Calculated properties

TaV2 (P63/mmc) by r²SCAN -> computed band gap 0.00 eV [experiment: band gap = 0 eV (C14, a metal, no gap)]
triclinic K3FeTe2O9 (P-1, triclinic) by r²SCAN (remark: the magnetic order is undecided) -> largest atomic moment 3.74 μB, magnetisation 0.00 T, lead of parallel spins over the best other order -134 meV per magnetic atom
Fe4As3P2S3 (P1) by r²SCAN -> net magnetic moment 0.00 μB per atom
rhombohedral NiCN2 (R-3m, rhombohedral) by r²SCAN -> largest atomic moment 1.50 μB, magnetisation 0.00 T, lead of parallel spins over the best other order -117.4 meV per magnetic atom
monoclinic Co2(CN2)3 (C2/m, monoclinic) by r²SCAN+rVV10 -> formation energy 0.17 eV per atom
monoclinic CoMn(TeO3)2 (Cm, monoclinic) by r²SCAN+U -> largest atomic moment 4.23 μB, magnetisation 0.00 T, lead of parallel spins over the best other order -3 meV per magnetic atom
CaSb2O4 (P4/mmm) by r²SCAN+rVV10 -> formation energy -1.98 eV per atom
α-CaAlF5 by r²SCAN -> density 2.94 g/cm³, energy above competing phases 5 meV/atom, cohesive energy 5.46 eV/atom
tetragonal Li2CaSiSe4 (I-42m, tetragonal) by r²SCAN+rVV10 -> net magnetic moment 0.00 μB per atom
rhombohedral MgTeO3 (R-3, rhombohedral) by DD-r²SCANH with spin-orbit coupling -> computed band gap 6.00 eV
orthorhombic LiP (Pna21, orthorhombic) by r²SCAN -> volume 16.1 Å³ per atom [experiment: LiP (P21/c): volume = 15.58 Å³/atom (diffraction)]
orthorhombic YFe2AsN (Cmcm, orthorhombic), double counting: fixed, kelvin: 600 by PBEsol+DMFT at 600 K with a fixed double counting, paramagnetic -> paramagnet's gap by DMFT 0.0 eV, mass enhancement by DMFT 2.5, electronic heat capacity coefficient γ by DMFT, per formula unit 26.3 mJ/(mol K²), paramagnet's largest lasting local moment along one axis by DMFT 1.3 μB, largest instantaneous local moment along one axis by DMFT 2.15 μB
orthorhombic BaHf2O5 (Cmmm, orthorhombic) by r²SCAN -> density 8.46 g/cm³, energy above competing phases 100 meV/atom, cohesive energy 7.23 eV/atom
trigonal Rb3Au2Cl (P-3m1, trigonal) by r²SCAN -> formation energy -0.92 eV per atom
cubic Tc2MnSn (Fm-3m, cubic) by r²SCAN -> formation energy 0.00 eV per atom
monoclinic AlNbO4 (C2/m, monoclinic) by derived from the RPA on formation and cohesion (on PBEsol's orbitals) -> formation energy per O atom by the RPA -4.47 eV
perovskite LuNiO3 (Pnma, orthorhombic) by GGA-PBE -> density 8.91 g/cm³, energy above competing phases 9 meV/atom, cohesive energy 5.80 eV/atom, states at Fermi level 0.14 per eV per atom
monoclinic Li2MgSnSe4 (Pc, monoclinic), gap: HSE06, wavelength: 589, thickness: 500 by r²SCAN+rVV10 with independent particles and HSE06's gap, at long wavelengths -> long-wave refractive index by independent particles 2.24, long-wave birefringence by independent particles 0.016
tetragonal CsPtSn4 (I4/mcm, tetragonal) by r²SCAN -> density 6.81 g/cm³, energy above competing phases 67 meV/atom, cohesive energy 3.54 eV/atom, states at Fermi level 0.50 per eV per atom
PbLuAgF6 (Imm2) by PBE0 -> formation energy -2.92 eV per atom
monoclinic Ba3Hg2As4 (C2/m, monoclinic) by GGA-PBE -> formation energy -0.80 eV per atom
rhombohedral Be2NF (R-3m, rhombohedral) by r²SCAN -> volume 7.5 Å³ per atom
NaBC2O6 (I-42d) by r²SCAN -> density 2.22 g/cm³, energy above competing phases 64 meV/atom, cohesive energy 5.71 eV/atom
demicheleite-(Br) (BiSBr) (Pnma) by r²SCAN+rVV10 -> volume 27.4 Å³ per atom [experiment: volume = 26.00 Å³/atom (diffraction)]